DFT results

[r2SCAN] TiVO4 (#14), biaxially strained by +1.5% in the (001) plane: net magnetic moment = 0.17 μB per atom
[PBE] Cr4OSe3Cl4 (#25), in the Cr4OS3Cl4 lattice: net magnetic moment = 1.00 μB per atom
[RPBE] FeCoNi2B2 (#42): net magnetic moment = 0.52 μB per atom
[r2SCAN] La2FeO4 (#69) (remark: not the ground state): net magnetic moment = 0.00 μB per atom
[r2SCAN] FeCoNi (#156): net magnetic moment = 1.74 μB per atom [experiment: Fe0.3333Co0.3333Ni0.3333 (alloy, Fm-3m): saturation moment per atom 1.7 μB (5 K, SQUID magnetometry)]
[r2SCAN] Li2MoCo3O8 (#9): net magnetic moment = 0.07 μB per atom
[HSE06] K3NaCrCl6 (R-3m), at 8 GPa: net magnetic moment = 0.36 μB per atom
[PBE+D3(BJ)] MoSbF (#187), in the MoAsF lattice: net magnetic moment = 0.16 μB per atom
[vdW-DF-C09] CoRu3Ni2Si3 (#156), in the CoPt3Ni2Si3 lattice: net magnetic moment = 0.28 μB per atom
[rSCAN] Li2MnO2 (#71) (remark: not the ground state; doubtful: the run may have ended in a false, metastable or unconverged electronic or spin state): net magnetic moment = 0.60 μB per atom
[PBEsol] Fe2GaP (#4), biaxially strained by +4.5% in the (001) plane: net magnetic moment = 0.51 μB per atom
[LDA] Sr2FeCuO6 (#225): net magnetic moment = 0.37 μB per atom
[LDA] CuVSSe (#25), biaxially strained by -0.5% in the (001) plane: net magnetic moment = 0.50 μB per atom
[LDA] VWS2Se2 (P-6m2), on the lattice of TaWS2Se2: net magnetic moment = 0.12 μB per atom
[PW91] FeRu (#221): net magnetic moment = 1.43 μB per atom
[r2SCAN] VCl3, 2D sheet, under an in-plane biaxial strain of +2.4%: net magnetic moment = 0.50 μB per atom